First-principles data

Q: What does PBE give for hexagonal Pd-Co compound PdCo5 in No. 187?
A: The a-axis length is 2.574 angstrom, the c is 12.34 angstrom, the calculated density is 9.401 g/cm3 and the average distance from each atom to its closest neighbor is 2.480 angstrom.

Task: estimate the r2SCAN result for tetragonal CaMnAsBi in No. 139.
Answer: net magnetization 0.00 μB/atom

Task: estimate the r2SCAN result for monoclinic scandium indium gallium nitride (Sc4In3GaN8) in No. 6.
Answer: orientationally averaged effective hole mass (harmonic average) 0.548 mₑ

Task: estimate the mBJ result for rhombohedral magnesium cadmium zinc oxide (Mg2CdZn2O5) in No. 160.
Answer: me* 0.48 mₑ

Q: What does PBE+D3(BJ) give for rhombohedral GaInSeTe in No. 160 (-3% (0001) biaxial strain)?
A: The lowest zone-center optical phonon frequency (negative if imaginary) is 41.33 1/cm.

Task: estimate the vdW-DF-C09 result for α-SnBaP2O8 (uniaxial strain ε = -4.5% along [010]).
Answer: average volume per atom 13.6 Å³/atom
In the lab, unstrained SnBaP2O8 (C2/m) shows a volume of 14.13 Å³/atom (293 K, diffraction).

Q: What does PET-OMat-S (machine-learned potential) give for monoclinic tungsten titanium vanadium oxide (WTiV2O8) in No. 12 (uniaxial strain ε = +4.5% along [100])?
A: The energy difference ΔE with respect to the unstrained lattice is 9.410 meV/atom and the stress along the uniaxial loading direction (positive for tension) is 6.042 GPa.

Task: estimate the r2SCAN result for Cd2SeTe in R3m.
Answer: bulk elastic modulus 45 GPa

Q: What does WC give for tetragonal iron cobalt nitride (Fe2Co2N) in No. 123 (-3.6% (001) biaxial strain)?
A: The net magnetization is 1.45 μB/atom.

Q: What does rev-vdW-DF2 give for aluminum nitride (AlN) (uniaxial strain ε = -2.25% along [11-20])?
A: The energy difference ΔE with respect to the unstrained lattice is 5.696 meV/atom and the stress along the uniaxial loading direction (positive for tension) is -7.784 GPa.

Q: What does rev-vdW-DF2 give for O3-NaScO2 in R-3m?
A: The average volume per atom is 11.7 Å³/atom.
In experiments on NaScO2 (R-3m), the volume is 11.77 Å³/atom (diffraction).

Task: estimate the PET-OMat-S (machine-learned potential) result for IrCuAl in F-43m.
Answer: bulk elastic modulus 159 GPa

Task: estimate the vdW-DF-cx result for monoclinic indium aluminum phosphide (In3AlP4) in No. 8 (uniaxial strain ε = -1.6% along [001]).
Answer: average volume per atom 24.6 Å³/atom

Task: estimate the AM05 result for monoclinic tantalum vanadium molybdenum silicide (TaVMoSi6) in No. 3 (-2.4% (001) biaxial strain).
Answer: mean density of states in a window of roughly ±0.2 eV centred on EF 0.351 states/eV per atom

Q: What does LDA give for rhombohedral barium strontium hafnium oxide (BaSrHf2O6) in No. 160?
A: The average volume per atom is 13.7 Å³/atom.

Q: What does PBE give for rhombohedral Zr3Ge3N8 in No. 166?
A: The average volume per atom is 12.1 Å³/atom.

Task: estimate the Stillinger-Weber (force field) result for rhombohedral Zn3CdSSe3 in No. 160 (remark: without LO-TO splitting).
Answer: highest-frequency Γ mode without LO–TO splitting 417 1/cm

Task: estimate the r2SCAN result for 1T-TiSe2 in P-3m1 (at 2 GPa).
Answer: mean density of states in a window of roughly ±0.2 eV centred on EF 0.207 states/eV per atom, mean Fermi speed 3.485 10⁵ m/s and H − H(P42/nmc) -392.1 meV/atom

Task: estimate the PBE result for trigonal indium gallium aluminum phosphide (InGaAlP3) in No. 156.
Answer: heat of formation -0.41 eV per atom

Task: estimate the r2SCAN+rVV10 result for tetragonal AgSbTe2 in No. 131.
Answer: mean density of states in a window of roughly ±0.4 eV centred on EF 0.430 states/eV per atom

Task: estimate the PBE result for tetragonal Fe-Pt-Co compound Fe6PtCo in No. 123.
Answer: mean density of states in a window of roughly ±0.2 eV centred on EF 0.540 states/eV per atom, degree of spin polarisation around EF -37.76 % and largest on-site spin moment 2.823 Bohr magnetons

Task: estimate the PBEsol result for omeiite (OsAs2) in Pnnm (+0.5% biaxial strain in the (010) plane).
Answer: orientationally averaged effective hole mass (harmonic average) 1.136 mₑ, energy difference ΔE with respect to the unstrained lattice 1.045 meV/atom and mean in-plane normal stress in the tension-positive convention 1.995 GPa

Q: What does LDA give for tetragonal rhenium molybdenum oxide (Re2MoO9) in No. 123 (+3% (110) biaxial strain)?
A: The a-axis length is 3.767 angstrom, the c is 11.61 angstrom, the calculated density is 6.178 g/cm3, the average distance from each atom to its closest neighbor is 1.889 angstrom, the minimum distance from Mo to its nearest neighbors is 1.884 angstrom and the maximum first-shell Mo–neighbour separation r_max is 1.978 angstrom.

Q: What does MACE-MPA-0 (machine-learned potential) give for trigonal TaSiC2 in No. 156 (remark: without LO-TO splitting)?
A: The highest-frequency Γ mode without LO–TO splitting is 593 1/cm.

Task: estimate the r2SCAN result for monoclinic tantalum niobium vanadium oxide (TaNb2VO10) in No. 6 (pressure: 6 GPa).
Answer: average volume per atom 12.1 Å³/atom

Q: What does LDA give for trigonal copper scandium gallium oxide (Cu2ScGaO4) in No. 164 (remark: without LO-TO splitting)?
A: The highest-frequency Γ mode without LO–TO splitting is 766 1/cm.

Task: estimate the PBE0@PBE result for zinc-blende GaSb in F-43m (at 3 GPa).
Answer: calculated energy gap 1.74 eV
Experimentally, GaSb (F-43m) at ambient pressure has a band gap of 0.67 eV.

Q: What does PBE+D3(BJ) give for L10 CuAu?
A: The calculated energy gap is 0.00 eV.

Q: What does MACE-MPA-0 (machine-learned potential) give for tetragonal Sb2O3 in No. 132?
A: The average volume per atom is 15.3 Å³/atom.
When Sb2O3 (Fd-3m) is measured, the volume is 17.34 Å³/atom (diffraction).

Q: What does PBE give for tetragonal In2PAs in No. 115 (uniaxial strain ε = +1% along [001]) (remark: doubtful: the gap is so narrow that the bands may be crossed or inverted)?
A: The calculated minimum direct energy gap is 0.110 eV.

Q: What does r2SCAN give for A15 Nb3Ge?
A: The mean density of states in a window of roughly ±0.2 eV centred on EF is 1.335 states/eV per atom.

Q: What does PBE give for monoclinic AlNbO4 in C2/m (+3% biaxial strain in the (100) plane) (remark: doubtful)?
A: The orientationally averaged effective hole mass (harmonic average) is 3.498 mₑ.